Calculated properties

When HfInZnZr (I4/mmm) (under 15 GPa) is calculated with r2SCAN+SOC, the theoretical band gap is 0.00 eV.
We ran HSE06 on NiRuTaW (Pmmm) and found that its volume is 14.2 Å³/atom.
We ran PET-OMAD-S (machine-learned potential) on Ba₂O₆ScSn (Fm3̄m) and found that its longitudinal speed of sound in a polycrystal is 6.035 km/s, its transverse speed of sound in a polycrystal is 3.369 km/s and its elastic Debye temperature is 461.1 K.
We ran r²SCAN on TaTiNbAu (P4mm) and found that its density is 12.36 g/cm³, its mean distance to the nearest neighbour is 2.804 Å, its lattice constant a is 3.334 Å, its lattice constant c is 6.267 Å and its mean distance from the Ta site to its 14 nearest neighbours is 3.025 Å.
We ran r²SCAN on 4H-SiC (P63mc) (at 5 GPa) and found that its change in volume is -2.088 %.
We ran BLYP on CaIn₂Pt (Cmcm) and found that its density of states within about 0.4 eV of the Fermi level is 0.415 states/eV per atom.
We ran Stillinger-Weber (force field) on ordered Zn₀.₅Cd₀.₅S₀.₂₅Se₀.₂₅Te₀.₅ (Fmm2) and found that its bulk modulus is 59 GPa.
We ran r²SCAN on Y2Mn2CSi2 (C2/m) (at 1.5 GPa) and found that its lowest optical phonon at the zone centre (negative if imaginary) is 148.5 cm⁻¹.
When ordered MgSe₀.₂₅Te₀.₇₅ (R3m) (-2.4% isotropic strain within the (0001) plane) is calculated with G0W0+BSE, the refractive index at 589 nm with excitons is 2.416.
We ran r2SCAN+rVV10 on CdI2-type GeI₂ (remark: without LO-TO splitting) and found that its highest zone-center phonon frequency is 178 cm-1.
We ran MACE-MPA-0 (machine-learned potential) on MnCo5Pd2 (I4/mmm) and found that its volume is 12.5 Å³/atom.
We ran LDA on CaSeTeY (R3m) and found that its density of states within about 0.2 eV of the Fermi level is 0.379 states/eV per atom and its mean Fermi velocity is 5.981 10⁵ m/s.
When Al₂Pd₃ (I4/mmm) is calculated with PET-OMAD-S (machine-learned potential), the volume is 14.1 Å³/atom.
We ran WC on alpha-NaAlO2 (R-3m) and found that its median energy of the optical transitions is 11.98 eV.
We ran PBEsol on Sr2TlInBrCl5 (P1) (remark: doubtful) and found that its mean electron effective mass is 0.91 m_e.
We ran MACE-MPA-0 (machine-learned potential) on Br₄I₂InNaSr₂ (P1) and found that its formation energy is -1.74 eV/atom.
We ran rev-vdW-DF2 on HfMoS₃Te (P3m1) (remark: doubtful: it includes the strain energy of another functional's geometry) and found that its formation energy is -1.05 eV/atom.
When MgSb₂ (Immm) is calculated with PET-MAD-S 1.6 (machine-learned potential) (remark: without LO-TO splitting), the highest zone-center phonon frequency is 184 cm-1.
When ordered Si₀.₁₂₅Ge₀.₈₇₅ (P4̄m2) is calculated with MACE-MPA-0 (machine-learned potential), the volume is 22.9 Å³/atom.
When AlBeGaSe₄ (I4̄) is calculated with HSE06, the formation energy is -0.88 eV/atom.
We ran DD-RSH-CAM on BeCl₃Rb (Cmc2₁) and found that its theoretical band gap is 9.08 eV.
We ran HSEsol on CuSr₂Zn (R3m) and found that its volume is 32.6 Å³/atom.
When O₂Sn (I4̄2d) is calculated with r2SCAN0, the theoretical band gap is 5.20 eV. Experiment gives O2Sn (P42/mnm) a band gap of 3.7 eV (n-type).
When S₂Sr (I4/mcm) is calculated with HSE12, the volume is 23.9 Å³/atom.
We ran PBEsol on SSe₂Sr₃ (P3̄m1) and found that its static dielectric constant is 11.5.
We ran LDA on CaGa₂Se₄ (I422) and found that its volume is 23.4 Å³/atom. Experiment gives CaGa2Se4 (Fddd) a volume of 25.00 Å³/atom (diffraction).
We ran PBEsol on Cd6ZrO8 (Fm-3m) (remark: without LO-TO splitting) and found that its highest zone-center phonon frequency is 573 cm-1.
We ran PET-OMAD-S (machine-learned potential) on AlN₆Sc₅ (P3̄m1) and found that its bulk modulus is 203 GPa.
When Ga₃In₂N₃Sb₂ (R3m) is calculated with PBEsol, the volume is 18.0 Å³/atom.
When ordered Cs₁.₅Rb₀.₅N₃Br (P4) is calculated with r2SCAN+D3(BJ) (remark: doubtful), the hole mass (harmonic mean over directions) is 3.225 m_e.
We ran HSE06 on Ca2Hf3O8 (C2/m) (+0.75% shear strain between [100] and [010]) and found that its theoretical band gap is 5.82 eV.
When AuK₂NaO (P4/mmm) is calculated with WC, the mean electron effective mass is 0.34 m_e.